Experimentally, LuFe2O4 (R-3m) has a net moment of 0.414 μB/atom (a saturated moment, from the magnetisation). We ran r²SCAN0 on LuFe2O4 [R-3m] (remark: in its own antiferromagnetic order) and found that its net moment is 0.00 μB per atom.

Experimentally, Be3Al2Si6O18 (P6/mcc) has a band gap of 8.9 eV (single crystal, 300 K, estimate from VUV reflection and luminescence excitation spectra). When Be3Al2Si6O18 [P6/mcc] is calculated with r²SCAN0, the calculated band gap is 8.44 eV.

In experiments on Ga4SnS7 (Pc), a = 7.269, b = 6.361, c = 12.408 Å (293 K, X-ray diffraction, on the paper's own axes). When Ga4SnS7 [Pc, No. 7] is calculated with OFR2, the lattice constant a is 7.256 Å, the lattice constant b is 6.373 Å, the lattice constant c is 12.440 Å and the cell angle β is 106.50 degrees.

We ran PBE0 on AgSbO3 [Fd-3m, No. 227] and found that its energy of formation is -1.04 eV per atom.

When CeAl2 (Fd-3m) is measured, the Poisson's ratio is 0.168. We ran optB86b-vdW on CeAl2 [Fd-3m] and found that its isotropic shear modulus is 49.0 GPa, its isotropic Young's modulus is 121 GPa, its isotropic Poisson's ratio is 0.231, its elastic constant C11 is 160 GPa, its elastic constant C12 is 32.2 GPa and its elastic constant C13 is 32.2 GPa.

In experiments on Na2In2SiS6 (Cc), the band gap is 3.27 eV (monoclinic). We ran HSEsol on Na2In2SiS6 [Cc, No. 9] and found that its calculated band gap is 3.48 eV.

Experiment gives CdS (F-43m) a formation enthalpy of -147.6 kJ/mol, or -0.7651 eV/atom (powder, 298 K, oxide melt drop solution calorimetry). When zinc-blende CdS is calculated with r2SCAN, the energy of formation is -0.81 eV per atom.

We ran HSE06 on orthorhombic CaBr2 and found that its calculated least direct gap is 5.85 eV.

Measurements on SmPd2Al3 (P6/mmm) find a = 5.413, c = 4.2 Å (diffraction). When SmPd2Al3 [P6/mmm, No. 191] is calculated with rVV10, the lattice constant a is 5.450 Å and the lattice constant c is 4.273 Å.

Experiment gives PbFeO(BO3) (Pnma) a volume of 12.39 Å³/atom (293 K, diffraction). When PbFeO(BO3) [Pnma] is calculated with vdW-DF-cx, the volume is 12.1 Å³ per atom.

In the lab, NiPS3 (C2/m) shows a band gap of 1.8 eV (monoclinic layered, single crystal, spectroscopic ellipsometry). We ran PBE0 on NiPS3 [C2/m, No. 12] (after r2SCAN+rVV10 structural relaxation) and found that its calculated band gap is 3.68 eV.

Measurements on Bi2Ga4O9 (Pbam) find a band gap of 2.75 eV (powder). When Bi2Ga4O9 [Pbam, No. 55] is calculated with r²SCAN, corrected for spin-orbit coupling, the calculated least direct gap is 3.31 eV.

We ran BLYP on FeGe(OH)6 [P1, No. 1] and found that its spin moment of Fe is 3.43 μB.

When Zr5Si3 (P63/mcm) is measured, the volume is 18.71 Å³/atom (diffraction). When Mn5Si3-type Zr5Si3 is calculated with PBE, the volume is 19.3 Å³ per atom.

In experiments on Y2Mo4O15 (P21/c), the optical gap is 3.5 eV (roughly, from a Tauc plot for an indirect gap, at an unstated temperature, by diffuse reflectance, on a powder). When Y2Mo4O15 [P21/c] (on the r2SCAN structure) is calculated with PBEsol-1/2, the calculated band gap is 4.53 eV.

We ran r²SCAN with independent particles and HSE06's gap, where absorption reaches 1 per μm on LiGdF4 [I41/a, No. 88] (r2SCAN-optimized structure) and found that its calculated optical gap is 10.07 eV.

We ran revTPSS on half-Heusler NbFeSb and found that its spin moment of Nb is 0.00 μB and its spin moment of Fe is 0.00 μB.

As measured, BiI3 (R-3) has a = 7.5, c = 20.68 Å (BiI3 type). We ran B3LYP on rhombohedral BiI3 (remark: it relaxed far from the starting structure) and found that its lattice constant a is 7.993 Å and its lattice constant c is 34.708 Å.

Experimentally, TlI (Cmcm) has a formation enthalpy of -124.3 kJ/mol (298 K). We ran r²SCAN-L on CsCl-type TlI and found that its energy of formation is -0.75 eV per atom.

Experiment gives TlSbS2 (P-1) an electronic permittivity of 10.732 (300 K, refractive index dispersion). We ran r2SCAN on weissbergite (TlSbS2) [P-1, No. 2] and found that its electronic permittivity is 8.39.

In the lab, NaI (Fm-3m) shows a shear modulus of 8.5 GPa (cubic, 293 K, polycrystal average from single-crystal data), a Young's modulus of 22 GPa, a Poisson's ratio of 0.272 (isotropic average of measured elastic constants), a C11 of 30.1 GPa (at 300 K, on a single crystal) and a C12 of 8.8 GPa (NaCl structure, single crystal, 298 K, adiabatic, ultrasonic). When NaI [Fm-3m, No. 225] is calculated with revPBE+D3, the isotropic shear modulus is 11.2 GPa, the isotropic Young's modulus is 28.2 GPa, the isotropic Poisson's ratio is 0.255, the elastic constant C11 is 45.6 GPa, the elastic constant C12 is 6.0 GPa and the elastic constant C13 is 6.0 GPa.

In the lab, Mg2Ge (Fm-3m) shows a band gap of 0.54 eV (antifluorite, 298 K, indirect). When antifluorite Mg2Ge [Fm-3m, No. 225] (r2SCAN-optimized structure) is calculated with an optimally tuned hybrid with spin-orbit coupling, the calculated band gap is 0.46 eV.

Experimentally, Sc5Sn3 (P63/mcm) has a volume of 22.85 Å³/atom (diffraction). We ran PBEsol on Sc5Sn3 [P63/mcm, No. 193] and found that its volume is 22.7 Å³ per atom.

When NaBH4 [P42/nmc] is calculated with LAK, the volume is 8.8 Å³ per atom.

Experimentally, Sr(NO3)2 (Pa-3) has a C44 of 15.9 GPa (293 K, ultrasonic). We ran PBEsol on Sr(NO3)2 [Pa-3, No. 205] and found that its elastic constant C33 is 46.0 GPa, its elastic constant C44 is 18.2 GPa and its elastic constant C66 is 18.2 GPa.

When Mo5Ge3 [P63/mcm, No. 193] is calculated with r²SCANh, the energy of formation is 0.00 eV per atom.

In experiments on SiS2 (Ibam), a = 5.564 Å (structure determination, on the paper's own axes). We ran rev-vdW-DF2 on orthorhombic SiS2 [Ibam, No. 72] and found that its lattice constant a is 5.494 Å, its lattice constant b is 9.508 Å and its lattice constant c is 5.570 Å.

In the lab, LiIn (Fd-3m) shows a C11 of 55.89 GPa (single crystal, 293 K, ultrasonic) and a C12 of 41.69 GPa (single crystal, 293 K, ultrasonic). When NaTl-type LiIn is calculated with revPBE+D3, the isotropic shear modulus is 15.1 GPa, the isotropic Young's modulus is 40.4 GPa, the isotropic Poisson's ratio is 0.340, the elastic constant C11 is 46.3 GPa, the elastic constant C12 is 39.9 GPa and the elastic constant C13 is 39.9 GPa.

As measured, MnS2 (Pa-3) has a formation enthalpy of -223.9 kJ/mol, or -0.7735 eV/atom (298 K). We ran BLYP on pyrite-type MnS2 and found that its energy of formation is -0.36 eV per atom.

Measurements on Cs2TeI6 (Fm-3m) find an optical gap of 1.59 eV (UV-vis reflectance). We ran r²SCAN0 on vacancy-ordered double perovskite Cs2TeI6 and found that its calculated band gap is 2.64 eV.

Experimentally, Mg3Al2Si3O12 (Ia-3d) has a volume of 9.36 Å³/atom (100 K, diffraction). We ran PBEsol, at 300 K with vibrations, on the crystal relaxed again in that on pyrope (Mg3Al2Si3O12) and found that its volume is 9.6 Å³ per atom.

We ran r2SCAN on Ni3Sn-type LaAl3 [P63/mmc, No. 194] and found that its volume is 22.4 Å³ per atom.